Calculations on Mg8Mn3O11 [R-3m] with r²SCAN yield a total magnetic moment per atom of 0.0 Bohr magnetons per atom.
With the study of a defect (r²SCAN, along one configuration coordinate), we obtain for a Bi substitutional on Si in SiO2 [Ibam] a full width at half-maximum (FWHM) of the defect-related PL band at 300 K of 0.76 eV and a defect Huang-Rhys factor S of 11.9.
With r²SCAN, we obtain for ScNiSn [Pnma] an average volume per atom of 18 Å³ per atom. Experiment gives it a volume of 18.03 Å³/atom (diffraction).
With a hybrid's calculation of manganese's light (HSE06 ΔSCF on r²SCAN+U's structure, scaled to measurement), we obtain for MgSnTeO6 [P-31c] a Mn²⁺ emission energy of 2.185 eV.
Calculations on ZnAlAsSe [Pmn2_1] with r²SCAN yield a clamped-ion permittivity ε∞ computed with the r2SCAN functional of 7.28.
Calculations on the (110) surface plane of NaAlTe2 [I-42d] with the study of adsorption in HSE06+D4 (starting from r²SCAN's structures) yield a HSE06+D4 adsorption energy of hydrogen of 0.82 eV.
Calculations on hexagonal La2O3 [P-3m1] with r²SCAN yield an enthalpy of formation of -3.7 eV per atom. Experimentally, it has a formation enthalpy of -428.5 kcal/mol (298 K).
With HSE, we obtain for Gd(CN2)Cl [P2_1/m] a calculated smallest direct band-gap energy Eg,dir of 4.95 eV and a calculated Eg^SOC of 4.45 eV.
With r²SCAN+rVV10, we obtain for Ba2CaAs2 [P21/c] an average volume per atom of 35 Å³ per atom.
Calculations on a neutral Ge-site vacancy in TlGeI3 [Pnma] (Ge-rich conditions) with r²SCAN+rVV10 yield a ΔEf of 1.6 eV.
With r²SCAN, we obtain for Ba4AlSi3 [Pmm2] (remark: the magnetic order is undecided) a total magnetic moment per atom of 0.1 Bohr magnetons per atom.
With r²SCANh, we obtain for TaCd8Zn7Si16P32 [I-4] (remark: the magnetic order is undecided) a total magnetic moment per atom of 0.0 Bohr magnetons per atom.